DFT results

In experiments on Ag (P63/mmc), a = 2.886, c = 10 Å (diffraction). When dhcp metallic silver is calculated with DFT-LDA, the length of lattice vector a is 2.833 Å and the cell length c is 9.248 Å.
We ran GGA-PBEsol on SrMg₂Bi₂ (space group P3̄m1) and found that its length of lattice vector a is 4.793 Å, its cell length c is 7.879 Å, its calculated density is 5.872 g/cm3, its mean nearest-neighbor separation is 3.026 Å and its minimum interatomic distance is 2.934 Å.
When LiAuCuIn (space group F4̄3m) is calculated with GGA-PBEsol, the length of lattice vector a is 6.238 Å, the calculated density is 10.46 g/cm3, the mean nearest-neighbor separation is 2.701 Å and the minimum interatomic distance is 2.701 Å.
Experimentally, CaPtGa (Pnma) has a = 7.184, b = 4.429, c = 7.595 Å (diffraction, on the paper's own axes). When CaPtGa (space group Pnma) is calculated with r2SCAN meta-GGA, the length of lattice vector a is 7.094 Å, the unit cell dimension b is 4.419 Å, the cell length c is 7.580 Å, the calculated density is 8.522 g/cm3, the mean nearest-neighbor separation is 2.722 Å and the minimum interatomic distance is 2.595 Å.
When TaNbBi₂ (space group Imm2) is calculated with GGA-PBE, the length of lattice vector a is 3.802 Å, the unit cell dimension b is 3.879 Å, the cell length c is 12.59 Å, the calculated density is 12.38 g/cm3, the mean nearest-neighbor separation is 2.883 Å and the minimum interatomic distance is 2.882 Å.
When IrPtO4 (space group P-421m) is calculated with GGA-PBE, the length of lattice vector a is 4.572 Å and the cell length c is 6.392 Å.
When TiW (space group Cmmm) is calculated with GGA-PBEsol, the length of lattice vector a is 3.141 Å, the unit cell dimension b is 4.506 Å, the cell length c is 4.421 Å, the calculated density is 12.30 g/cm3, the mean nearest-neighbor separation is 2.711 Å and the minimum interatomic distance is 2.711 Å.
When WIrO₄ (space group Cmmm) is calculated with GGA-PBEsol, the length of lattice vector a is 6.540 Å, the unit cell dimension b is 6.687 Å, the cell length c is 3.016 Å, the calculated density is 11.08 g/cm3, the mean nearest-neighbor separation is 1.970 Å and the minimum interatomic distance is 1.929 Å.
We ran rev-vdW-DF2 on TaSnSe4 (space group P2/m) and found that its length of lattice vector a is 6.001 Å, its unit cell dimension b is 3.652 Å, its cell length c is 6.844 Å, its calculated density is 6.817 g/cm3, its mean nearest-neighbor separation is 2.630 Å and its conventional unit cell angle β is 91.37 degrees.
When Sb substituting for Te (next to 3 Sc) in Sc2Ge2Te5 (space group P-3m1) (1 in 20) is calculated with rev-vdW-DF2, the length of lattice vector a is 4.156 Å, the cell length c is 17.04 Å, the ⟨d⟩ from the doped site to its 3 NNs is 2.867 Å and the relative change in mean atomic volume is -0.802 %.
When Ge at the Al position (site 1 of 4) in Mo₃Al₈ (space group C2/m) (1/24 substitution) is calculated with r2SCAN meta-GGA, the length of lattice vector a is 9.153 Å, the unit cell dimension b is 3.643 Å, the cell length c is 10.02 Å, the ⟨d⟩ from the doped site to its 12 NNs is 2.772 Å and the relative change in mean atomic volume is -0.012 %.
When N at the O position in ice VIII (dihydrogen monoxide) (6.25% N doping) is calculated with PBE+D3(BJ), the length of lattice vector a is 4.708 Å, the cell length c is 6.696 Å, the ⟨d⟩ from the doped site to its 2 NNs is 1.041 Å and the relative change in mean atomic volume is -0.712 %.